DFT results

We ran r²SCAN on molybdenum ditelluride (space group R3m, #160) and found that its ε_elec from r2SCAN is 17.33. Experimentally, MoTe2 (2H, P63/mmc) has an electronic permittivity of 8.4 (along c, 77 K, derived from reflectance at 1.6 um, liquid-nitrogen temperature). We ran r²SCAN on DyWN2 (space group C2/m, #12) and found that its volume per atom is 12 A^3/atom. When KPH2Se2 (space group C2/c) is calculated with r2SCAN+rVV10, the volume per atom is 25 A^3/atom. When NaCl-type holmium phosphide is calculated with r²SCAN, the volume per atom is 22 A^3/atom. Experimentally, it has a volume of 22.26 Å³/atom (diffraction). We ran r²SCAN on CaMgAg6 (space group P4/mmm, #123) and found that its heat of formation is -0.1 eV per atom. We ran r2SCAN+rVV10 on Tl3NbS4 (space group I-43m, #217) and found that its net magnetic moment μ is 0.0 μB per atom. When TaW3C4 (space group P-6m2, #187) is calculated with r²SCAN, the crystal density is 15.19 g/cm^3, the ΔE vs. competing phases is 118 meV per atom, the E_coh is 7.98 eV per atom and the electronic DOS g(EF) is 0.33 per eV per atom. We ran Boltzmann equation in r2SCAN+U, with La's mass set to 21 on LaCo3O6 (space group C2/m, #12) (temperature: 300, mass of: La, mass: 21.0) and found that its fraction of κL due to wave-like tunneling at 300 K from the r2SCAN+U Boltzmann transport equation with one element's atomic mass altered is 1 %, its 4ph share of the total scattering rate of heat-carrying phonons at 300 K (r2SCAN+U phonon BTE, mass substitution on one element) is 2 % and its phonon mean free path at 50% cumulative lattice thermal conductivity at 300 K (BTE, r2SCAN+U, one element's mass changed) is 64.1 nm. When Cs2LaCuBr6 (space group Fm-3m, #225) is calculated with r²SCAN, the net magnetic moment μ is 0.0 μB per atom. When KPd3Bi4 (space group P-3m1, #164) is calculated with r2SCAN+rVV10, the volume per atom is 27 A^3/atom. We ran r²SCAN on DyCuOTe (space group P4/nmm, #129) and found that its heat of formation is -2.0 eV per atom. When PbSnSe2 (space group Pmn21) is calculated with r2SCAN+rVV10, the net magnetic moment μ is 0.0 μB per atom. We ran GGA-PBEsol on RbPt2B2 (space group C2/m, #12) and found that its crystal density is 7.92 g/cm^3 and its electronic DOS g(EF) is 0.19 per eV per atom. When LaRu2H6 (space group P6/mmm, #191) is calculated with a learned potential, which relaxed it where DFT didn't, the equilibrium volume predicted by a machine-learned interatomic potential is 9.26 A^3/atom, the MLFF formation energy at the MLFF-optimized geometry is -0.192 eV per atom and the MLIP hull distance at the MLIP-optimized geometry is 151 meV per atom. We ran r²SCAN on TbMgNi4H4 (space group Pmn21, #31) and found that its heat of formation is -0.3 eV per atom. We ran HSE06+D3 on tin(IV) selenide (space group P42/nmc, #137) and found that its calculated smallest valence-to-conduction band separation at the same k-point is 1.15 eV, its crystal density is 5.48 g/cm^3 and its ΔE vs. competing phases is 74 meV per atom. As measured, SnSe2 (CdI2 type, P-3m1) has a smallest direct gap of 1.62 eV (single crystal, 300 K, forbidden direct transitions, optical absorption edge). As measured, SnSe2 (trigonal, P-3m1) has a density of 6.01 g/cm³.